Computed values

## ZnEuFrTe3 (space group Cmcm)
r²SCAN+rVV10 results
mean atoms-in-molecules (AIM) basin volume for Fr: 44.0 Å³
mean atoms-in-molecules (AIM) basin volume for Eu: 20.0 Å³
mean atoms-in-molecules (AIM) basin volume for Zn: 16.9 Å³
mean atoms-in-molecules (AIM) basin volume for Te: 48.4 Å³

## Ir8Sr3B6 (space group Fmmm)
r2SCAN results
avg. Bader charge (Sr): 1.39 e
avg. Bader charge (Ir): -0.55 e
avg. Bader charge (B): 0.04 e

## AlZn2Au4Sc (space group R-3m)
r2SCAN results
400–700 nm absorption cross section per volume of a sphere in water in the small-particle limit: 17 μm²/μm³
700–1350 nm absorption cross section per volume of a sphere in water in the small-particle limit: 3.1 μm²/μm³

## AuTi4C2S (space group P-6m2)
r2SCAN results
remark: metallic, and in good metals electrons carry most of the heat
κ_el at 300 K from the Wiedemann–Franz relation: 10 W/m-K
Pugh's ductility index (B/G): 2.07
speed of sound (longitudinal): 6.44 km/s
sound velocity v_T (shear mode): 3.49 km/s
mean sound speed: 3.90 km/s
T_D: 491 K
minimum phonon thermal conductivity: 1.3 W/m-K

## Rb3LaF6 (space group C2/m)
r2SCAN results
F 2p electron count per atom (filled states): 5.7
VBM-referenced center of mass of the occupied F 2p partial DOS: -0.69 eV

## CuGeON (space group Pmc2_1)
r2SCAN results
modulus of the germanium nuclear quadrupole coupling e²Qq/h: 24.6 MHz
maximum germanium nuclear quadrupole resonance (NQR) frequency: 3.94 MHz
O-site V_zz: 12.1 ×10²¹ V/m²
(V_xx − V_yy)/V_zz at the O site: 0.56
modulus of the oxygen nuclear quadrupole coupling e²Qq/h: 7.50 MHz
maximum oxygen nuclear quadrupole resonance (NQR) frequency: 2.13 MHz

## CdTl2Rb2Br6 (space group C2/m)
HSE06 results
computed minimum direct energy gap: 3.78 eV
computed fundamental gap including spin–orbit effects: 3.62 eV
computed smallest same-k valence-to-conduction gap with SOC: 3.62 eV

## Am3FeO6 (space group Cmc2_1)
r²SCAN+U results
avg. Bader charge (Fe): 1.67 e
avg. Bader charge (Am): 2.08 e
avg. Bader charge (O): -1.32 e

## Y3Ru2Ga9 (space group Immm)
r2SCAN results
Y 4d PDOS at E_F (states/eV/Y atom): 0.29
Ru 4d PDOS at E_F (states/eV/Ru atom): 0.81
Ga 4s PDOS at E_F (states/eV/Ga atom): 0.019
Ga 4p PDOS at E_F (states/eV/Ga atom): 0.17

## C16H16N6O8 (space group C2)
r²SCAN+rVV10 results
cell volume per atom: 9.4 Å³ per atom
experiment: volume = 10.09 Å³/atom (295 K, diffraction)

## NaGdP2S6 (space group P-1)
r2SCAN results
magnetic moment per atom: 0.70 μB per atom

## YAgGa (space group P-6m2)
r2SCAN results
Y 4d PDOS at E_F (states/eV/Y atom): 0.60
Ag 4d PDOS at E_F (states/eV/Ag atom): 0.037
Ga 4s PDOS at E_F (states/eV/Ga atom): 0.014
Ga 4p PDOS at E_F (states/eV/Ga atom): 0.18

## Pd3ScSr2As4 (space group P-4m2)
r2SCAN results
average interband contribution to Im(ε) in the 800–2500 nm range: 14

## Al2Pd9Zr (space group P4/mmm)
r2SCAN results
rigidity modulus: 64.6 GPa
Young's modulus: 173 GPa
Poisson ratio: 0.34
density ρ: 10.2 g/cc
bulk modulus of elasticity: 182 GPa
universal anisotropy index A^U: 1.3

## W2La2Si2C (space group C2/m)
r2SCAN results
remark: metallic, and in good metals electrons carry most of the heat
Pugh's ductility index (B/G): 1.80
speed of sound (longitudinal): 4.95 km/s
sound velocity v_T (shear mode): 2.80 km/s
mean sound speed: 3.11 km/s
T_D: 344 K
minimum phonon thermal conductivity: 0.81 W/m-K

## K3Ge2I7 (space group I4/mmm)
r²SCAN+rVV10 results
convex hull distance ΔE_hull: 61 meV atom⁻¹
atomization energy per atom: 2.70 eV per atom
density ρ: 3.89 g/cc
spin-orbit-corrected formation energy per atom: -0.929 eV per atom